crystal & symmetry & functional & remark & result & expt. \\
\hline
intermetallic Y$_{2}$MnAl$_{3}$ & #166 & r2SCAN & - & largest atomic magnetic moment 3.73 Bohr magnetons; saturation magnetization 0.34 T; absolute spin polarisation at the Fermi level 35 %; energy advantage of parallel spin alignment over the best alternative arrangement 7 meV per magnetic atom & - \\
Bi$_{2}$NiMnO$_{6}$ (bismuth nickel manganese oxide) & #15 & r²SCAN+U+rVV10 & - & largest atomic magnetic moment 2.71 Bohr magnetons; saturation magnetization 0.50 T; energy advantage of parallel spin alignment over the best alternative arrangement 13 meV per magnetic atom & Bi2NiMnO6 (monoclinic double perovskite, C2): saturation moment per atom 0.41 μB (ceramic, 5 K, magnetic hysteresis loop) \\
Sr4FePtO8 & Cmmm & r2SCAN & - & largest atomic magnetic moment 3.06 Bohr magnetons; saturation magnetization 0.00 T; energy advantage of parallel spin alignment over the best alternative arrangement -2 meV per magnetic atom & - \\
CaCr$_{2}$O$_{4}$ (calcium chromium oxide) & #227 & r²SCAN+U & - & largest atomic magnetic moment 2.50 Bohr magnetons; saturation magnetization 0.85 T; energy advantage of parallel spin alignment over the best alternative arrangement 2 meV per magnetic atom & CaCr2O4 (Pnma): ordered moment 2.88 μB (for Cr, 1.5 K, neutron powder diffraction) \\
La5RhBi2 & Pnma & r²SCAN+rVV10 & the magnetic order is undecided & largest atomic magnetic moment 0.05 Bohr magnetons; saturation magnetization 0.01 T; absolute spin polarisation at the Fermi level 5 % & - \\
intermetallic VAl & #65 & r2SCAN & - & largest atomic magnetic moment 1.55 Bohr magnetons; saturation magnetization 0.00 T; absolute spin polarisation at the Fermi level 0.00 %; energy advantage of parallel spin alignment over the best alternative arrangement -58 meV per magnetic atom & - \\
MnPt2Al4 & P4/mmm & r2SCAN & - & largest atomic magnetic moment 3.68 Bohr magnetons; saturation magnetization 0.41 T; absolute spin polarisation at the Fermi level 19 %; energy advantage of parallel spin alignment over the best alternative arrangement 8 meV per magnetic atom & - \\
Zn$_{8}$ScTi$_{7}$F$_{48}$ (zinc scandium titanium fluoride) & #148 & r²SCAN0 & the magnetic order is undecided & largest atomic magnetic moment 0.12 Bohr magnetons; saturation magnetization 0.01 T & - \\
Cu$_{24}$PdTi$_{4}$Mo$_{3}$Se$_{32}$ & #121 & r2SCAN & the magnetic order is undecided & largest atomic magnetic moment 0.10 Bohr magnetons; saturation magnetization 0.00 T; absolute spin polarisation at the Fermi level 44 % & - \\
intermetallic Mn$_{4}$Fe$_{3}$Al & #12 & r2SCAN & - & largest atomic magnetic moment 3.40 Bohr magnetons; saturation magnetization 0.00 T; absolute spin polarisation at the Fermi level 0.00 % & - \\
intermetallic Mn$_{3}$Cu$_{3}$Ga$_{2}$ & #160 & r2SCAN & - & largest atomic magnetic moment 3.79 Bohr magnetons; saturation magnetization 0.44 T; absolute spin polarisation at the Fermi level 1 %; energy advantage of parallel spin alignment over the best alternative arrangement -160 meV per magnetic atom & - \\
Ni$_{5}$O$_{8}$ (nickel oxide) & #166 & r²SCAN+U & - & largest atomic magnetic moment 1.67 Bohr magnetons; saturation magnetization 0.00 T; energy advantage of parallel spin alignment over the best alternative arrangement -106 meV per magnetic atom & - \\
intermetallic FeSn$_{3}$ & #64 & r2SCAN & - & largest atomic magnetic moment 2.48 Bohr magnetons; saturation magnetization 0.29 T; absolute spin polarisation at the Fermi level 7 %; energy advantage of parallel spin alignment over the best alternative arrangement 5 meV per magnetic atom & - \\
Hf$_{24}$CrSi$_{15}$ (hafnium chromium silicide) & #44 & r2SCAN & - & largest atomic magnetic moment 2.72 Bohr magnetons; saturation magnetization 0.04 T; absolute spin polarisation at the Fermi level 2 %; energy advantage of parallel spin alignment over the best alternative arrangement 8 meV per magnetic atom & - \\
GdSbTe$_{3}$ & #160 & r²SCAN+rVV10 & the magnetic order is undecided & largest atomic magnetic moment 7.04 Bohr magnetons; saturation magnetization 0.00 T; energy advantage of parallel spin alignment over the best alternative arrangement -1 meV per magnetic atom & - \\
MnCoP$_{2}$ (manganese cobalt phosphide) & #26 & r2SCAN & - & largest atomic magnetic moment 1.79 Bohr magnetons; saturation magnetization 0.00 T; absolute spin polarisation at the Fermi level 0.00 %; energy advantage of parallel spin alignment over the best alternative arrangement -6 meV per magnetic atom & - \\
double perovskite Ca$_2$CoO$_6$W & - & r²SCAN+U & - & largest atomic magnetic moment 2.62 Bohr magnetons; saturation magnetization 0.00 T; energy advantage of parallel spin alignment over the best alternative arrangement -7 meV per magnetic atom & - \\
post-perovskite CaRhO$_{3}$ & - & PBEsol & - & largest atomic magnetic moment 0.40 Bohr magnetons; saturation magnetization 0.00 T; absolute spin polarisation at the Fermi level 0.00 %; energy advantage of parallel spin alignment over the best alternative arrangement -4 meV per magnetic atom & - \\
MnPtAsO$_{6}$ & #163 & r²SCAN+rVV10 & - & largest atomic magnetic moment 3.36 Bohr magnetons; saturation magnetization 0.51 T; energy advantage of parallel spin alignment over the best alternative arrangement 1 meV per magnetic atom & - \\
Sc$_{3}$CoSb$_{2}$ (scandium cobalt antimonide) & #62 & r2SCAN & - & largest atomic magnetic moment 0.72 Bohr magnetons; saturation magnetization 0.00 T; absolute spin polarisation at the Fermi level 0.00 %; energy advantage of parallel spin alignment over the best alternative arrangement -6 meV per magnetic atom & - \\
ZnCo$_{3}$Fe$_{8}$O$_{16}$ (zinc cobalt iron oxide) & #115 & r²SCAN+U & - & largest atomic magnetic moment 4.01 Bohr magnetons; saturation magnetization 1.20 T; energy advantage of parallel spin alignment over the best alternative arrangement -77 meV per magnetic atom & - \\
BiFeO3 & R-3 & r²SCAN+U & - & largest atomic magnetic moment 4.01 Bohr magnetons; saturation magnetization 0.00 T; energy advantage of parallel spin alignment over the best alternative arrangement -9 meV per magnetic atom & BiFeO3 (R3c): ordered moment 3.75 μB (for Fe), saturation magnetisation 0.03213 T (298 K, weak ferromagnetism of thin film, fields up to 10 kOe, VSM) \\
intermetallic FeCo$_{6}$ & #148 & r2SCAN & - & largest atomic magnetic moment 2.88 Bohr magnetons; saturation magnetization 2.07 T; absolute spin polarisation at the Fermi level 65 %; energy advantage of parallel spin alignment over the best alternative arrangement 196 meV per magnetic atom & - \\
Ti3Sb & Pm-3n & r2SCAN & - & largest atomic magnetic moment 0.59 Bohr magnetons; saturation magnetization 0.42 T; absolute spin polarisation at the Fermi level 3 %; energy advantage of parallel spin alignment over the best alternative arrangement 14 meV per magnetic atom & - \\